WTaZrN3 in P3m1, at 20 gigapascals; DFT (PBEsol); theoretical band gap: 0.0 eV
Al2NbTi in Pmmm, at the lattice parameters of TiWAl2; DFT (PBE); theoretical band gap: 0.0 eV
Ni2GeSi in Pmc2_1, -1.5% uniaxial deformation along [100]; DFT (PBEsol); theoretical band gap: 0.0 eV
TiSiC2 in P6_3mc, at 8 gigapascals; HSEsol; theoretical band gap: 1.6 eV
HfTi3O8 in Cm; HSE06 hybrid DFT; theoretical band gap: 4.4 eV
Sr2PtTeO6 in I4/m, at 4 GPa; TPSS (remark: doubtful: the gap is so narrow that the bands may be crossed or inverted); theoretical band gap: 0.1 eV
AlScN2 in P3m1; HSE06 hybrid DFT; theoretical band gap: 4.4 eV
Ti2ZrN3 in Immm, +1% (010) biaxial strain, out-of-plane dimension fixed; AM05; theoretical band gap: 0.0 eV
TlAuSe2 in I-4m2, +1% biaxial strain parallel to (001); LAK; theoretical band gap: 0.0 eV
Mn3Ga in Pm, +0.75% biaxial strain in the (001) plane; r2SCAN meta-GGA; theoretical band gap: 0.0 eV [experimental value: unstrained Mn3Ga (tetragonal DO22, I4/mmm): band gap = 0 eV (a metal, no gap)]
MoWO4 in P-6m2, -0.5% uniaxial deformation along [1-100]; DFT (PBEsol); theoretical band gap: 0.5 eV
zirconium silicate in I4_1/amd, -1.5% biaxial strain parallel to (100); HSE06@PBE; theoretical band gap: 6.8 eV [experimental value: unstrained ZrSiO4 (body-centred tetragonal, I41/amd): band gap = 6.5 eV (approximate)]
cubic perovskite strontium titanate, -0.75% biaxial strain parallel to (001); GW (G0W0@PBE); theoretical band gap: 3.3 eV [experimental value: unstrained SrTiO3 (cubic perovskite, Pm-3m): band gap = 3.2 eV]
GeSiO4 in Cmmm, +1% (100) biaxial strain, out-of-plane dimension fixed; GW (G0W0@PBEsol); theoretical band gap: 4.7 eV
Sn4Ge3Si5 in Cm, +2% biaxial strain in the (010) plane, other dimensions held; DFT-LDA; theoretical band gap: 0.0 eV
tellurium in C2/m; r²SCAN+D3(BJ) (remark: doubtful: it relaxed to a cell whose proportions differ from the given one's by over 8%); theoretical band gap: 0.0 eV [experimental value: Te (P3121): band gap = 0.33 eV (0 K)]
HgCd2S3 in Imm2, -1.5% biaxial strain parallel to (001); HSE06@PBE; theoretical band gap: 1.4 eV
Ti4CP2 in P-62m; BLYP; theoretical band gap: 0.0 eV
hexagonal tungsten trioxide in P6/mmm, sheared by +3% between the [11-20] and [1-100] axes; HSE06@PBE; theoretical band gap: 2.1 eV [experimental value: WO3 (hexagonal, P6/mmm): optical gap = 3.17 eV (nanostructure, hydrothermal nanosheet film grown with 20% ethanol, UV-Vis Tauc plot)]
RbBi2 in Fd-3m; r²SCAN+D3(BJ); theoretical band gap: 0.0 eV [experimental value: band gap = 0 eV (a metal, no gap)]
In2PAs in P3m1, -1% uniaxial deformation along [0001]; HSE06@PBE; theoretical band gap: 0.9 eV
W2S3Te in P3m1; GW (G0W0@PBEsol); theoretical band gap: 0.9 eV
Ga3P2As in Cc; DFT (PBEsol); theoretical band gap: 1.3 eV
scandium tantalate in P-4m2; PBE0; theoretical band gap: 4.9 eV